Within PET-OMat-S (machine-learned potential), MgZn3O4 [P3m1] (-2.4% biaxial strain in the (11-20) plane) is found to have a volume of 12 Å³/atom.
TaNbW2Se8 [Pmm2] was studied in GFN1-xTB (tight binding), where its volume equals 18 Å³/atom.
Within MACE-MPA-0 (machine-learned potential), WV₅N₆ [C2/m, no. 12] is found to have a volume of 9 Å³/atom.
PtCoNi₂Si₄ [Pm, no. 6] was studied in DFT-PBE, where its volume equals 13 Å³/atom.
Within DFT (r2SCAN), In [I4/mmm] is found to have a volume of 26 Å³/atom. When it is measured, the volume is 26.02 Å³/atom (diffraction).
Within DFT (r2SCAN), Ti₂GeSi₃ [Aem2, no. 39] is found to have a volume of 15 Å³/atom.
Within vdW-DF-C09, PbTiO3 [P4mm] (+1.2% biaxial strain in the (001) plane) is found to have a volume of 12 Å³/atom. As measured, unstrained PbTiO3 (P4mm) has a volume of 12.63 Å³/atom (diffraction).
Within DFT-PBEsol, CoAgSi₂ [Pmc2₁, no. 26] (-3% (100) biaxial strain) is found to have a volume of 13 Å³/atom.
Within DFT-PBEsol, ErGa₃ [Pm3̄m, no. 221] is found to have a volume of 18 Å³/atom. As measured, it has a volume of 18.67 Å³/atom (diffraction).
In₄AsSb₂P [Pm, no. 6] was studied in DFT (r2SCAN), where its volume equals 31 Å³/atom.
Within GFN1-xTB (tight binding), Bi₄Se₃Te₃ [Pm, no. 6] (+1.5% (001) biaxial strain) is found to have a volume of 28 Å³/atom.
CaAgAs [P6₃/mmc, no. 194] was studied in DFT (r2SCAN), where its volume equals 22 Å³/atom. Measurements on CaAgAs (P-62m) find a volume of 21.32 Å³/atom (diffraction).
Within Tersoff (force field), 2H-SiGe (under uniaxial strain of +1.2% in the [112̄0] direction) is found to have a volume of 21 Å³/atom.
Within PET-OMat-S (machine-learned potential), ScGaN₂ [P3m1, no. 156] (at a pressure of 5 GPa) is found to have a volume of 13 Å³/atom.
Zn₅S₃Se₂ [Cm, no. 8] (under uniaxial strain of +2% in the [001] direction) was studied in Stillinger-Weber (force field), where its volume equals 21 Å³/atom.
Within MACE-MPA-0 (machine-learned potential), SnSrTi₂O₆ [Amm2, no. 38] is found to have a volume of 14 Å³/atom.
B5P3As2 [R3m] (+3% biaxial strain in the (0001) plane) was studied in DFT (LDA), where its volume equals 13 Å³/atom.
HgZnSe₂ [R3̄m, no. 166] was studied in DFT-PBEsol, where its volume equals 21 Å³/atom.
alpha-Nb₂C [Pnma, no. 62] (+1.5% (001) biaxial strain) was studied in DFT-PBEsol, where its volume equals 14 Å³/atom.
Within DFT-PBE, w-AlN is found to have a volume of 11 Å³/atom. In the lab, AlN (P63mc) shows a volume of 10.43 Å³/atom (diffraction).
Within PBE+D3(BJ), rock-salt ZnO [Fm3̄m, no. 225] (-1.6% (001) biaxial strain) is found to have a volume of 10 Å³/atom. Experiment gives unstrained ZnO (P63mc) a volume of 11.90 Å³/atom (298 K, diffraction).
Within PET-MAD-S 1.6 (machine-learned potential), Li₂MgPb [Fm3̄m, no. 225] is found to have a volume of 19 Å³/atom. When it is measured, the volume is 19.49 Å³/atom (diffraction).
Within DFT (LDA), GeSiS2Se2 [P1] (P1 order with 58% unlike pairs) is found to have a volume of 23 Å³/atom.
Within CHGNet 0.3.0 (machine-learned potential), CuIn₂GeO₆ [P6̄m2, no. 187] (-3% (112̄0) biaxial strain) is found to have a volume of 12 Å³/atom.
delta′-NbN (+1% (0001) biaxial strain) was studied in DFT-PBEsol, where its volume equals 11 Å³/atom. When unstrained NbN (P63/mmc) is measured, the volume is 10.55 Å³/atom (diffraction).
MgCdS₂ [P3m1, no. 156] (under uniaxial strain of -1% in the [11̄00] direction) was studied in PET-OMat-S (machine-learned potential), where its volume equals 25 Å³/atom.
Pb₃Hf₃Al₂C₂ [P4̄m2, no. 115] was studied in DFT-PBE, where its volume equals 22 Å³/atom.
PdNi₃GeSi [Pmma, no. 51] (at a pressure of 4.5 GPa) was studied in DFT (r2SCAN), where its volume equals 12 Å³/atom.
Within MACE-MPA-0 (machine-learned potential), Cu4InGa3O8 [C2/m] (+1.6% biaxial strain in the (001) plane) is found to have a volume of 12 Å³/atom.
Within DFT-PBEsol, Ca2TiGeN4 [I-4] is found to have a volume of 14 Å³/atom.
Within rSCAN, BaSrZr2O6 [R3m] is found to have a volume of 15 Å³/atom.
Within PET-OMAD-S (machine-learned potential), ZrTiGe₂ [Pmmn, no. 59] is found to have a volume of 17 Å³/atom.